{"compound": "Al4P3As", "space_group": "R3m", "system": "Te substituting for P (site 2 of 3), 1 in 12", "method": "DFT (LDA)", "remark": "doubtful", "calculated maximum gap around the Fermi energy [eV]": 0.814}
{"compound": "MgCdPI", "space_group": "P3m1, trigonal", "system": "As_{P}, 1 in every 9, with -1% equibiaxial strain parallel to (0001) in the ordered crystal's frame", "method": "hybrid DFT (HSE06)", "calculated maximum gap around the Fermi energy [eV]": 1.092, "calculated HOMO-LUMO energy gap ΔE_HL [eV]": 1.092}
{"compound": "ordered Ge1.5Si1.5N4", "space_group": "R-3m, rhombohedral", "system": "S_{N} (next to 2 Ge and 2 Si), 1 of 16 replaced", "method": "revPBE+D3(BJ)", "calculated maximum gap around the Fermi energy [eV]": 0.757, "calculated HOMO-LUMO energy gap ΔE_HL [eV]": 0.000}
{"compound": "K2NiO2", "space_group": "I4/mmm, tetragonal", "system": "neutral Vac_{K}, 25-atom simulation cell, -1% equibiaxial strain parallel to (001)", "method": "DFT (PBEsol)", "calculated maximum gap around the Fermi energy [eV]": 0.544, "calculated HOMO-LUMO energy gap ΔE_HL [eV]": 0.000}
{"compound": "ordered Sb2S1.5Te1.5", "system": "2D form", "method": "HSE06@PBE", "calculated maximum gap around the Fermi energy [eV]": 1.002, "calculated HOMO-LUMO energy gap ΔE_HL [eV]": 1.002}
{"compound": "ScAlCO", "space_group": "R-3m, rhombohedral", "system": "As_{C}, 1 of 8 replaced", "method": "DFT (PBEsol)", "calculated maximum gap around the Fermi energy [eV]": 0.224, "calculated HOMO-LUMO energy gap ΔE_HL [eV]": 0.000}
{"compound": "ordered Ge0.5Si0.5O2", "space_group": "Pc, monoclinic", "method": "HSE06@PBE", "calculated maximum gap around the Fermi energy [eV]": 6.633, "calculated HOMO-LUMO energy gap ΔE_HL [eV]": 6.633}
{"compound": "Al6P5As", "space_group": "P3m1, trigonal", "system": "neutral Vac_{P} (site 2 of 5), 36-site supercell", "method": "DFT (r2SCAN)", "remark": "doubtful", "calculated maximum gap around the Fermi energy [eV]": 0.463}
{"compound": "ordered GaSe0.75S0.25", "space_group": "Pm, monoclinic", "system": "As_{Se} (site 3 of 3), 1 of 12 replaced", "method": "hybrid DFT (HSE06)", "calculated maximum gap around the Fermi energy [eV]": 1.450, "calculated HOMO-LUMO energy gap ΔE_HL [eV]": 0.000}
{"compound": "Cd2HgZn2S5", "space_group": "R3m, rhombohedral", "system": "Ga_{Zn} (site 2 of 2), 1 of 8 replaced", "method": "DFT (r2SCAN)", "calculated maximum gap around the Fermi energy [eV]": 0.747, "calculated HOMO-LUMO energy gap ΔE_HL [eV]": 0.000}
{"compound": "Cd5Zn3S4Se4", "space_group": "Cm", "system": "Ga substituting for Cd (site 1 of 5), 20% Ga", "method": "r2SCAN+D4", "remark": "doubtful", "calculated maximum gap around the Fermi energy [eV]": 0.600}
{"compound": "BeZn2S2Te", "space_group": "Imm2, orthorhombic", "system": "neutral Vac_{Zn} (next to 4 S), 30-site supercell", "method": "PBE+D3(BJ)", "calculated maximum gap around the Fermi energy [eV]": 1.769, "calculated HOMO-LUMO energy gap ΔE_HL [eV]": 0.000}
{"compound": "hexagonal La2O2S", "system": "Y_{La}, 1 of 12 replaced", "method": "HSE06@PBE", "calculated maximum gap around the Fermi energy [eV]": 4.278, "calculated HOMO-LUMO energy gap ΔE_HL [eV]": 4.278}
{"compound": "TiSi3O8", "space_group": "Immm", "system": "P substituting for O (site 2 of 3), 1 in 24", "method": "PW91", "calculated maximum gap around the Fermi energy [eV]": 0.615, "calculated HOMO-LUMO energy gap ΔE_HL [eV]": 0.168}
{"compound": "PbTi3O8", "space_group": "Cmmm, orthorhombic", "system": "neutral Vac_{O} (next to 1 O, 1 Pb and 2 Ti), 24-site supercell", "method": "hybrid DFT (HSE06)", "calculated maximum gap around the Fermi energy [eV]": 2.878, "calculated HOMO-LUMO energy gap ΔE_HL [eV]": 2.878}
{"compound": "NbSbO5", "space_group": "Cc, monoclinic", "system": "neutral Vac_{O} (next to 1 Nb and 2 Sb), 28-site supercell", "method": "HSE06@PBE", "calculated maximum gap around the Fermi energy [eV]": 2.506, "calculated HOMO-LUMO energy gap ΔE_HL [eV]": 2.506}
{"compound": "KLaTi2O6", "space_group": "Amm2, orthorhombic", "system": "P_{O} (site 1 of 3), 8.33% P doping", "method": "B3LYP", "calculated maximum gap around the Fermi energy [eV]": 0.424, "calculated HOMO-LUMO energy gap ΔE_HL [eV]": 0.000}
{"compound": "Cu3NbSe4", "space_group": "P-42m", "system": "Sb substituting for Nb, under -3% of biaxial strain in the (001) plane (on the ordered crystal's own axes), 1 in 4", "method": "rev-vdW-DF2", "calculated maximum gap around the Fermi energy [eV]": 1.045, "calculated HOMO-LUMO energy gap ΔE_HL [eV]": 0.053, "lab value": "undoped Cu3NbSe4 (P-43m): band gap 2.17 eV (powder, diffuse reflectance edge)"}
{"compound": "rutile TiO2", "method": "PBE0", "calculated maximum gap around the Fermi energy [eV]": 4.114, "calculated HOMO-LUMO energy gap ΔE_HL [eV]": 4.114, "lab value": "band gap 3.0 eV (rutile)"}
{"compound": "NaLiNb2O6", "space_group": "R3", "system": "Ta substituting for Nb (site 1 of 2), 1 in 8", "method": "DFT (PBE)", "calculated maximum gap around the Fermi energy [eV]": 3.230, "calculated HOMO-LUMO energy gap ΔE_HL [eV]": 3.230}
{"compound": "ordered Sc0.75In0.25N", "space_group": "Cmmm, orthorhombic", "system": "Hg_{In}, 1 of 4 replaced", "method": "DFT (PBE)", "calculated maximum gap around the Fermi energy [eV]": 0.480, "calculated HOMO-LUMO energy gap ΔE_HL [eV]": 0.000}
{"compound": "SnGe2Si3N8", "space_group": "C2", "method": "HSE06@PBE", "calculated maximum gap around the Fermi energy [eV]": 3.770, "calculated HOMO-LUMO energy gap ΔE_HL [eV]": 3.770}
{"compound": "Ti3GeO8", "space_group": "Pm, monoclinic", "method": "HSE03", "calculated maximum gap around the Fermi energy [eV]": 4.214, "calculated HOMO-LUMO energy gap ΔE_HL [eV]": 4.214}
{"compound": "SiO2", "space_group": "P-1, triclinic", "system": "neutral Vac_{O} (site 2 of 3), 36-site supercell", "method": "HSE06@PBE", "calculated maximum gap around the Fermi energy [eV]": 6.986, "calculated HOMO-LUMO energy gap ΔE_HL [eV]": 6.986, "lab value": "undoped SiO2 (amorphous, fused silica): band gap 9.0 eV (298 K)"}
{"compound": "BaSnP2O8", "space_group": "C2/m, monoclinic", "system": "neutral Vac_{O} (site 2 of 3), 36-site supercell", "method": "r2SCAN+rVV10", "calculated maximum gap around the Fermi energy [eV]": 4.169, "calculated HOMO-LUMO energy gap ΔE_HL [eV]": 4.169, "lab value": "undoped BaSnP2O8 (C2/m): optical gap 3.65 eV (UV absorption edge, UV-Vis absorption)"}
{"compound": "BPS4", "space_group": "I222, orthorhombic", "system": "neutral P_{S}, 36-atom simulation cell, +2.4% equibiaxial strain parallel to (001)", "method": "r2SCAN0", "remark": "doubtful", "calculated maximum gap around the Fermi energy [eV]": 2.839, "lab value": "undoped BPS4 (alloy, Ibam): band gap 3.3 eV (UV-vis-NIR spectroscopy)"}
{"compound": "InOBr", "space_group": "Pmmn", "method": "PBE0@PBE", "calculated maximum gap around the Fermi energy [eV]": 3.941, "calculated HOMO-LUMO energy gap ΔE_HL [eV]": 3.941}
{"compound": "InGaO3", "space_group": "P63/mmc, hexagonal", "system": "Ge_{Ga}, 1 of 6 replaced", "method": "DFT (LDA)", "calculated maximum gap around the Fermi energy [eV]": 0.962, "calculated HOMO-LUMO energy gap ΔE_HL [eV]": 0.000, "lab value": "undoped InGaO3 (β-Ga2O3 type, C2/m): band gap 3.3 eV (approximate)"}
{"compound": "MgHg3ZnTe5", "space_group": "Imm2", "system": "neutral Zn-on-Hg antisite (site 3 of 3), 30-atom cell", "method": "DFT (PBE)", "calculated maximum gap around the Fermi energy [eV]": 0.458, "calculated HOMO-LUMO energy gap ΔE_HL [eV]": 0.458}
{"compound": "Li4GeO4", "space_group": "Cmcm, orthorhombic", "system": "Sb_{Ge}, 1 of 4 replaced", "method": "HSE06@PBE", "calculated maximum gap around the Fermi energy [eV]": 2.790, "calculated HOMO-LUMO energy gap ΔE_HL [eV]": 1.415, "total spin magnetic moment of the cell [μ_B]": 1, "maximum atom-resolved spin moment [μ_B]": 0.160}
{"compound": "In3AlPAs3", "space_group": "R3m", "system": "Mg substituting for In (next to 3 As and 1 P), 8.33% Mg", "method": "DFT (PBE)", "calculated maximum gap around the Fermi energy [eV]": 0.707, "calculated HOMO-LUMO energy gap ΔE_HL [eV]": 0.000}
{"compound": "Na2Cu2TeO6", "space_group": "C2/m, monoclinic", "method": "DFT (r2SCAN)", "calculated maximum gap around the Fermi energy [eV]": 1.626, "calculated HOMO-LUMO energy gap ΔE_HL [eV]": 1.626}